Q: What does PBEsol give for monoclinic SnGe8Si in #8 (+3% (001) biaxial strain)?
A: The ΔE vs. the undeformed cell is 16.39 meV atom⁻¹ and the average in-plane stress (tensile positive) is 3.580 GPa.

Task: estimate the PBE result for zinc-blende BP (+3% uniaxial deformation along [111]).
Answer: calculated energy band gap 1.17 eV
Measurements on unstrained BP (F-43m) find a band gap of 2.0 eV (298 K).

Q: What does PBEsol give for tetragonal V2BiYO8 in #119?
A: The calculated energy band gap is 2.66 eV.
Experiment gives Bi0.5Y0.5VO4 (alloy, I41/amd) a band gap of 2.7 eV (diffuse reflectance onset).

Q: What does WC give for monoclinic V2CoS2Se2 in #8?
A: The DOS within ~0.2 eV of EF is 0.662 states/eV per atom.

Q: What does GW (G₀W₀@PBE) give for anatase (TiO2) (-3% (110) biaxial strain)?
A: The calculated energy band gap is 3.43 eV.
When unstrained TiO2 (anatase, I41/amd) is measured, the band gap is 3.2 eV (bulk value).

Q: What does r²SCAN give for Hf2Ti2S7Se in Cm?
A: The volume is 21.8 Å^3/atom.

Q: What does LDA give for orthorhombic AlGaAs2 in #31?
A: The ΔHf is -0.41 eV per atom.

Task: estimate the PBEsol result for LiNa2CuSe2 in P-6m2 (-1% biaxial strain in the (0001) plane).
Answer: lattice strain perpendicular to the (0001) planes 0.996 %

Task: estimate the PBE result for cubic Zn7Mn9Sb8 in #225.
Answer: magnetic moment per atom 0.73 Bohr magnetons per atom

Q: What does PET-OMat-S (machine-learned potential) give for cubic Fe3O4 in #216?
A: The volume is 11.2 Å^3/atom.
Measurements on it find a volume of 10.56 Å³/atom (diffraction).

Q: What does PBE give for monoclinic TiGeSi in #3?
A: The calculated energy band gap is 0.00 eV.

Task: estimate the PBE result for orthorhombic Hf3ZrSi2Ge2 in #25 (external pressure of 12 GPa).
Answer: mass per unit volume 10.22 g/cm^3, average nearest-neighbor distance 2.694 Å and ⟨d⟩ from the Hf site to its 12 NNs 2.896 Å

Task: estimate the LDA result for rutile IrO2.
Answer: DOS within ~0.2 eV of EF 0.471 states/eV per atom

Q: What does PBE give for orthorhombic Ti2NbZrO8 in #21?
A: The longest Zr bond length in the first coordination shell is 2.132 Å.

Q: What does MACE-MPA-0 (machine-learned potential) give for orthorhombic TiSi in #65 (-1% uniaxial deformation along [010])?
A: The volume is 14.4 Å^3/atom.

Q: What does WC give for cubic SnAuCu2 in #225?
A: The calculated energy band gap is 0.00 eV.

Task: estimate the PBEsol+D3(BJ) result for a 2D slab of BiSbTe3 (biaxial strain ε∥ = +0.8%).
Answer: ionisation energy 5.02 eV

Task: estimate the PBE result for orthorhombic SnCd3Te4 in #74.
Answer: volume 29.6 Å^3/atom

Task: estimate the r²SCAN result for orthorhombic AlSc3N4 in #65 (+2% [001] uniaxial strain, lateral dimensions fixed) (remark: without LO-TO splitting).
Answer: ω_max(Γ) 694 1/cm

Q: What does PBE0 give for Tl2LiInCl6 in P-3m1 (at 6 GPa)?
A: The calculated minimum direct band gap is 5.187 eV.

Q: What does PBE give for TiNb2CN2 in I4mm (+1.6% uniaxial strain along [001])?
A: The a-axis length is 3.103 Å, the cell parameter along the c axis is 13.38 Å, the mass per unit volume is 7.059 g/cm^3, the average nearest-neighbor distance is 2.159 Å, the smallest first-neighbour distance of niobium is 2.195 Å and the longest Nb bond length in the first coordination shell is 2.301 Å.

Task: estimate the LDA result for a 2D slab of GeSSe (at the lattice parameters of SnSSe).
Answer: calculated energy band gap 0.23 eV

Task: estimate the LDA result for monoclinic Sn7Si in #8 (remark: doubtful).
Answer: DOS within ~0.2 eV of EF 0.080 states/eV per atom

Task: estimate the PBEsol result for trigonal ZnCdSe2 in #156.
Answer: bulk elastic modulus 56 GPa

Task: estimate the PBE result for hexagonal MnErGe3 in #194.
Answer: ΔHf -0.32 eV per atom

Q: What does r2SCAN+rVV10 give for cubic SnCu2Ag in #225 (remark: doubtful: it includes the strain energy of another functional's geometry)?
A: The ΔHf is 0.09 eV per atom.

Task: estimate the PBE+D3(BJ) result for monoclinic TiBr4 in #15 (+2.4% (001) biaxial strain).
Answer: calculated minimum direct band gap 1.848 eV

Task: estimate the r²SCAN result for trigonal Mo5W3N8 in #164 (external pressure of 12 GPa).
Answer: DOS within ~0.4 eV of EF 0.339 states/eV per atom

Task: estimate the PBEsol result for HgZn4S3Se2 in Cm.
Answer: calculated minimum direct band gap 0.184 eV

Task: estimate the PBEsol result for MgGeZn2O4 in Pm.
Answer: ⟨d⟩ from the Ge site to its 4 NNs 2.060 Å

Task: estimate the PBE result for monoclinic NiFeMn2 in #10 (+0.8% (001) biaxial strain) (remark: doubtful).
Answer: magnetic moment per atom 0.51 Bohr magnetons per atom

Q: What does MACE-MPA-0 (machine-learned potential) give for cubic RbBr in #216?
A: The ΔHf is -1.77 eV per atom.
As measured, RbBr (Fm-3m) has a formation enthalpy of -389.2 kJ/mol, or -2.017 eV/atom (298 K).